VPtS2Se2 [Pm] by rev-vdW-DF2 → volume 19.3 Å³/atom
beta-Li3PO4 by DFT (PBEsol) → volume 9.6 Å³/atom; vs experimental value: volume 9.72 Å³/atom (diffraction)
Al6BAs7 [R3m] by PET-OMat-S (machine-learned potential) → volume 22.2 Å³/atom
Y2Au5P2 [P4/mmm] by r2SCAN meta-GGA → volume 19.2 Å³/atom
In2PAs [R-3m] by GFN1-xTB (tight binding) → volume 28.1 Å³/atom
NbS [P-6m2] by r2SCAN+rVV10+SOC → volume 15.5 Å³/atom; vs experimental value: volume 15.55 Å³/atom (diffraction)
SrY2H8 [P4/mmm] by mBEEF → volume 15.2 Å³/atom
Al2B2P3N [P3m1] by DFT-LDA → volume 13.0 Å³/atom